Computed values

Within r2SCAN+D3(BJ), NaRhF6 (space group R-3, rhombohedral) is found to have an E_form of -1.99 eV per atom. YBr3 (space group C2/m, monoclinic) was studied in r2SCAN+rVV10, where its E_form equals -2.37 eV per atom. Experimentally, YBr3 (R-3) has a formation enthalpy of -845.6 kJ/mol (298 K, solution calorimetry in 4 N HX).